Na2 Nb1 O4 Tl1 [#121] (-3% biaxial strain in the (001) plane) was studied in HSE06, where its calculated bandgap equals 4.38 eV. CdGa2SnAs4 [I-42m] was studied in LDA, where its formation energy equals -0.19 eV atom⁻¹. C6 Ti5 V1 [#164] was studied in r2SCAN-L, where its DOS near EF (about ±0.4 eV) equals 0.233 states/eV per atom. CdZn4SeTe4 [Imm2] was studied in r2SCAN+D3(BJ), where its calculated lowest direct band-gap energy E_dir equals 1.526 eV. WNi2 [Cmcm] was studied in r²SCAN, where its average volume per atom equals 12.1 Å³/atom. Cd3 Hg1 S2 Te2 [#156] (+1% uniaxial strain along [0001]) was studied in N12, where its average volume per atom equals 29.9 Å³/atom. Within HSE06, Al2 Mg1 Si2 [#164] (remark: doubtful: it includes the strain energy of another functional's geometry) is found to have a formation energy of -0.02 eV atom⁻¹. Cl4 Pd1 Rb2 [#123] (on the lattice of K2PdCl4) was studied in LAK, where its calculated lowest direct band-gap energy E_dir equals 1.729 eV. Ag1 Au1 Co1 In2 [#156] was studied in HISS (remark: doubtful: the cell isn't fully relaxed), where its net magnetic moment μ equals 0.44 μB/atom. Within rMS-RPBEl, L10 AuCu (-2% uniaxial strain along [100]) is found to have an average volume per atom of 14.3 Å³/atom. When unstrained AuCu (P4/mmm) is measured, the volume is 14.39 Å³/atom (diffraction). Within HISS, Ge5 Mo3 Si1 [#5] is found to have an E_mix (ref. MoSi₂ and MoGe₂, both P6222) of 14.48 meV/atom. Within r²SCAN, Au4 Se5 Te1 [#87] is found to have a B0 of 88 GPa. Within PBEsol, In3NAs2 [P3m1] (+1.5% uniaxial strain along [0001]) is found to have a cell parameter a of 4.009 angstrom, a lattice parameter c of 10.23 angstrom, a crystal density of 5.929 g/cm3, a ⟨dNN⟩ of 2.402 angstrom, a smallest first-neighbour distance of arsenic of 2.565 angstrom and a longest As bond length in the first coordination shell of 2.670 angstrom. N3 Sc1 Zr2 [#71] was studied in PBEsol, where its polycrystalline longitudinal elastic wave velocity vl equals 8.651 km/s, its S-wave velocity of the polycrystalline material equals 5.178 km/s and its Debye temperature ΘD from the average sound velocity equals 754.4 K. F6 Na1 Ta1 [#132] was studied in r²SCAN, where its formation energy equals -3.46 eV atom⁻¹. Within LDA, Bi2 O8 S1 Sb4 [#2] is found to have a mh* (harmonic average over directions) of 0.906 m0. Within r²SCAN, Ag1 Pd5 S1 [#123] is found to have a crystal density of 10.30 g/cm3, a ⟨dNN⟩ of 2.539 angstrom, a cell parameter a of 3.948 angstrom, a lattice parameter c of 6.953 angstrom and an average nearest-neighbor distance at the 8-coordinate S site of 2.438 angstrom. Within r²SCAN, Mg6SiO8 [Fm-3m] is found to have a calculated lowest direct band-gap energy E_dir of 5.887 eV. As5 Ga4 In1 [#119] was studied in r²SCAN (remark: doubtful), where its εs equals 14.3. Within r²SCAN, Fe1 Ir1 Si2 [#123] is found to have a DOS near EF (about ±0.2 eV) of 0.406 states/eV per atom and a mean Fermi speed of 5.430 10⁵ m/s. Within PET-OMat-S (machine-learned potential), β-Si₃N₄ [#176] (-1% uniaxial strain along [0001]) is found to have an average volume per atom of 10.5 Å³/atom. Measurements on unstrained Si3N4 (P63/m) find a volume of 10.40 Å³/atom (295 K, diffraction). Within r2SCAN+rVV10+SOC, Ba1 Ca2 Pb3 S6 [#12] is found to have an E_mix (ref. CaPbS₂ and BaPbS₂, both R3̄m) of 12.64 meV/atom. Within HSE06, CaZn2Sn [Fm-3m] (remark: doubtful) is found to have a mean Fermi speed of 6.073 10⁵ m/s. Within PBEsol, As2 Au1 Cs4 Cu1 [#12] (+0.75% uniaxial strain along [100]) (remark: without LO-TO splitting) is found to have an ω_max(Γ) of 266 cm⁻¹.